Calculated properties

* orthorhombic Al₂In₂AsSb₃ [#25]: DFT-PBEsol first-shell In bond distance (max.) 2.792 angstrom
* trigonal ordered MoSe₁.₅Te₀.₅ [#156], -0.5% [112̄0] uniaxial strain: PBE+D3(BJ) V/N 21 A^3/atom
* VSn2S5Se [P3m1], -1.6% uniaxial strain along [1-100]: rev-vdW-DF2 mean ε_trans 0.457 %
* rhombohedral ordered Sn₀.₂₅Si₀.₇₅ [#160]: WC (remark: doubtful: the gap is so narrow that the bands may be crossed or inverted) theoretical lowest direct bandgap 0.329 eV
* hexagonal NbZrB₄ [#191]: DFT-r2SCAN formation energy -0.9 eV per atom
* fcc cobalt metal: DFT (LDA) density of states N(E) averaged over approximately EF ± 0.2 eV 1.214 states/eV per atom, mean Fermi speed 3.541 10⁵ m/s, spin polarisation of the electronic states near the Fermi level -60.70 %, G_Hill 127.9 GPa, Hill-averaged Young's modulus 331.9 GPa, elastic stiffness coefficient c11 372.9 GPa; vs expt.: Young's modulus = 199.7 GPa (β (fcc), 298 K), C11 = 225 GPa (298 K); Co (P63/mmc): shear modulus = 76.5 GPa
* monoclinic ordered Ge₀.₂₅Si₀.₇₅ [#10]: DFT-r2SCAN lowest optical phonon frequency at Γ (imaginary shown as negative) 80.97 cm^-1
* tetragonal ZnCd₂Se₃ [#119], +3% biaxial strain in (001), no Poisson relaxation: PET-OMat-S (machine-learned potential) strain-induced change in total energy 14.65 meV atom⁻¹, average of the two in-plane principal stresses (tension taken as positive) 2.644 GPa